Compound	Space group	Case	measured	Method	Volume per atom [Å^3/atom]
YInO3	P63cm	-	volume 13.86 Å³/atom (diffraction)	DFT-HSE06	13.9
Sr2BeN2	#12	-	-	DFT-HSE06	17.6
BaNiO2	Cmcm	-	volume 15.66 Å³/atom (diffraction)	r²SCAN+U	15.7
CaNi3Al2	P6/mmm	-	-	r²SCAN+rVV10	14.8
Li2HgSiSe4	I-42m	-	-	r²SCAN+rVV10	23.6
Ta2MoS6	#8	-	-	optB86b-vdW	18.7
Ac4Pt3Te	P63/mmc	-	-	DFT-r2SCAN	32.3
Bi8VSb7O32	#2	-	-	DFT-r2SCAN	13.1
Lu2NiAg	#123	-	-	DFT-r2SCAN	19.9
V3Zn3N	#227	-	-	DFT-r2SCAN	11.9
Pr3NbO4Cl6	#176	-	-	r²SCAN+rVV10	19.9
Ta2ZnGa2Al3	#115	-	-	DFT-r2SCAN	15.4
Zn16TiW7O32	#5	-	-	r²SCAN+U	13.1
CaGa2I6	#146	-	-	r²SCAN+rVV10	39.7
NaNdO2	#166	-	-	DFT-r2SCAN	15.4
Mg8Cd15SnS24	#1	treated as non-magnetic	-	r²SCANh	24.6